DFT results

Pd₂NiPtGe₄ (space group Pm), -2.4% biaxial strain in the (001) plane, other dimensions held
functional: DFT (LDA)
calculated energy band gap: 0.00 eV

Li4ZrS3O (space group Cmc21), +0.8% uniaxial strain along [100]
functional: HSE06@PBE
calculated energy band gap: 3.81 eV

Ga3InP4 (space group P3m1)
functional: PBE+D3(BJ)
calculated energy band gap: 0.90 eV

TiWRh₂ (space group P4/mmm)
functional: DFT-PBE
calculated energy band gap: 0.00 eV

ordered Ge₀.₅Si₄.₅C (space group Pm), -1% uniaxial strain along [100]
functional: PBE+D3
calculated energy band gap: 0.00 eV

CdSn2ZnO4 (space group P4mm), at 2 GPa
functional: r²SCAN+D3(BJ)
calculated energy band gap: 1.18 eV

HfZrTi₂Si₄ (space group Pm), +3.6% biaxial strain in the (001) plane, other dimensions held
functional: DFT-PBE
calculated energy band gap: 0.00 eV

ordered Si₀.₁₂₅Ge₀.₈₇₅ (space group P4̄3m), +2% biaxial strain in the (110) plane
functional: DFT-PBEsol
calculated energy band gap: 0.00 eV

Cd₂ZnS₃ (space group P3m1), on the lattice of Cd2ZnSe3
functional: DFT-PBE
calculated energy band gap: 0.84 eV

SnMoS₄ (space group P3m1), on the lattice of SnMoSe4
functional: DFT-PBEsol
calculated energy band gap: 0.00 eV

AlB5N4P2 (space group Cm)
functional: r²SCAN+rVV10
calculated energy band gap: 0.72 eV

Lu2Te3 (space group R-3c)
functional: HSE06@PBE
calculated energy band gap: 1.78 eV

beta-InSe (space group P6₃/mmc), started as P63/mmc
functional: DFT-r2SCAN
calculated energy band gap: 0.78 eV
measured: band gap 1.28 eV

Sc₂B₂SbP₃ (space group Fmm2), on the lattice of Al2B2SbP3
functional: DFT-r2SCAN
calculated energy band gap: 0.00 eV

Cs₂Sn₂Br₃I₃ (space group Cmmm), -0.5% uniaxial strain along [100]
functional: DFT (LDA)
remark: doubtful: the gap is so narrow that the bands may be crossed or inverted
calculated energy band gap: 0.07 eV
measured: unstrained Cs2Sn2Br3I3 (alloy, Pm-3m): band gap 1.56 eV (diffuse reflectance)

Ga₃P₂As (space group Imm2), -1.2% uniaxial strain along [001]
functional: DFT-PBE
calculated energy band gap: 1.08 eV

Y₂O₃ (space group R3̄c)
functional: DFT-HSE06
calculated energy band gap: 6.08 eV
measured: Y2O3 (Ia-3): band gap 5.6 eV (approximate)

WC-type MoP, -0.8% uniaxial strain along [11-20]
functional: DFT-r2SCAN
calculated energy band gap: 0.00 eV
measured: unstrained MoP (P-6m2): band gap 0 eV (a metal, no gap)

Zr₃TiO₆Se₂ (space group Pm), at 12 GPa
functional: RPBE
calculated energy band gap: 1.05 eV

BiCl₃, two-dimensional (2D) nanosheet
functional: HSE06@PBE
calculated energy band gap: 4.33 eV

Nb₂TaRe (space group P2/m)
functional: DFT-PBEsol
calculated energy band gap: 0.00 eV

Sr₂HfSnO₆ (space group C2/m), +2% biaxial strain in the (001) plane, other dimensions held
functional: AM05
calculated energy band gap: 3.69 eV

W₃MoS₄Se₄ (space group Cm), +0.8% biaxial strain in the (100) plane
functional: PW91
calculated energy band gap: 0.81 eV

CoNi₂Si₆ (space group P3̄m1), +6.75% shear strain between [1-100] and [0001]
functional: rVV10
calculated energy band gap: 0.00 eV

YNbO₄ (space group P4̄m2)
functional: DFT-PBE
calculated energy band gap: 1.71 eV
measured: YNbO4 (C2/c): optical gap 4.4 eV (luminescence excitation spectrum)

TaMo₂S₄TeSe, two-dimensional (2D) nanosheet
functional: MS2
calculated energy band gap: 0.00 eV

CuAl2-type FeSn₂, spins alternating (110) planes
functional: DFT-PBEsol
calculated energy band gap: 0.00 eV

Sn₂Ge₂Se₃Te (space group Pm)
functional: HSE06@PBE
calculated energy band gap: 0.64 eV

WMoSe₃Te, two-dimensional (2D) nanosheet
functional: RPBE
calculated energy band gap: 1.29 eV

ordered AlP₀.₇₅As₀.₂₅ (space group Pm)
functional: MS2
calculated energy band gap: 2.16 eV

ZrN (space group P6₃/mmc), -1.5% biaxial strain in the (0001) plane, other dimensions held
functional: DFT-PBE
calculated energy band gap: 0.00 eV
measured: unstrained ZrN (phase not stated): band gap 0 eV (metallic, no gap)

WMoS₂Te₂ (space group P3m1)
functional: DFT-r2SCAN
calculated energy band gap: 0.30 eV